Calculated properties

Q: What does HSE06 give for BaCaPb (Pnma) (-1% biaxial strain in the (100) plane)?
A: The calculated direct band gap is 0.719 eV.

Q: What does r²SCAN-L give for MgCdS2 (Amm2)?
A: The calculated direct band gap is 2.098 eV.

Task: estimate the AM05 result for Na2LiAg3C6 (R32).
Answer: calculated direct band gap 2.611 eV

Task: estimate the HSE06 result for Sn3HfSSe7 (Cm) (-0.5% uniaxial strain along [010]).
Answer: calculated direct band gap 0.999 eV

Q: What does HSE12 give for Ag3PSe4 (Pmn2_1)?
A: The calculated direct band gap is 1.914 eV.

Task: estimate the GW (G0W0 from r²SCAN) result for C8H8OS2 (P-1) ((001) plane strained biaxially by +0.5%).
Answer: calculated direct band gap 4.081 eV

Task: estimate the GW (G0W0 from r²SCAN) result for In7P4As3 (R3m) (R3m order with 29% unlike pairs).
Answer: calculated direct band gap 0.758 eV

Q: What does r²SCAN+rVV10 give for HgPbZn2S3Se (Cm)?
A: The calculated direct band gap is 1.463 eV.

Task: estimate the GW (G0W0 from r²SCAN) result for LiHS (Pmc2_1).
Answer: calculated direct band gap 6.129 eV

Task: estimate the HSE06 result for Sr2GeO4 (P2_1/c).
Answer: calculated direct band gap 5.503 eV

Q: What does TASK give for C19Cr2Fe3O19Sb2 (P-1) (uniaxial strain ∥ [010]: -3%, transverse dimensions constant)?
A: The calculated direct band gap is 1.935 eV.

Q: What does HSE06+D3 give for C4H4O2 (P2_1) (at a pressure of 2 GPa)?
A: The calculated direct band gap is 4.858 eV.

Q: What does r2SCAN give for a two-dimensional structure of InSiTe3 (biaxially strained in plane by -3%)?
A: The calculated direct band gap is 1.152 eV.

Q: What does HSE06 give for SnSe (I4/m) (at 3 GPa)?
A: The calculated direct band gap is 1.322 eV.
Experiment gives SnSe (orthorhombic (GeS-type, Pnma)) at ambient pressure a smallest direct gap of 1.07 eV (single crystal, 20 K, photoreflectance).

Task: estimate the LDA result for Ca2HgO2Br2 (C2/m).
Answer: calculated direct band gap 3.126 eV

Q: What does HLE17 give for InAl5P2As4 (P3m1)?
A: The calculated direct band gap is 1.557 eV.

Q: What does HSEsol give for Na2ScInCl6 (R3) (+1.5% uniaxial strain parallel to [1-100])?
A: The calculated direct band gap is 3.667 eV.

Q: What does HSE06+D3(BJ) give for PbH3BrClF (Pnma) (at 2 GPa)?
A: The calculated direct band gap is 4.012 eV and the mh* (harmonic average over directions) is 1.097 m0.

Task: estimate the HSE06 result for Ga4AlAs3Sb2 (Imm2) (+1.5% biaxial strain in (100), no Poisson relaxation).
Answer: calculated direct band gap 0.740 eV, total energy per atom referenced to zero strain 5.384 meV atom⁻¹ and mean in-plane stress σ∥ (positive = tensile) 2.399 GPa

Q: What does HSE12s give for C6H12N3OP (R3m)?
A: The calculated direct band gap is 5.765 eV and the mh* (harmonic average over directions) is 1.934 m0.

Q: What does PBE0 give for PbGe2Si5 (Pmm2)?
A: The calculated direct band gap is 1.365 eV.

Task: estimate the HSE06 result for PbBF5 (Pmn21) (on the lattice of BaBF5).
Answer: calculated direct band gap 7.106 eV and median optical transition energy 11.20 eV

Task: estimate the r²SCAN0 result for Ba2SrWO6 (C2/m) (+2.25% biaxial strain in the (010) plane, other dimensions held).
Answer: calculated direct band gap 5.407 eV

Q: What does r2SCAN give for wurtzite MgSe (P63mc)?
A: The calculated direct band gap is 3.358 eV.
When MgSe (zinc blende, F-43m) is measured, the band gap is 4.05 eV (300 K).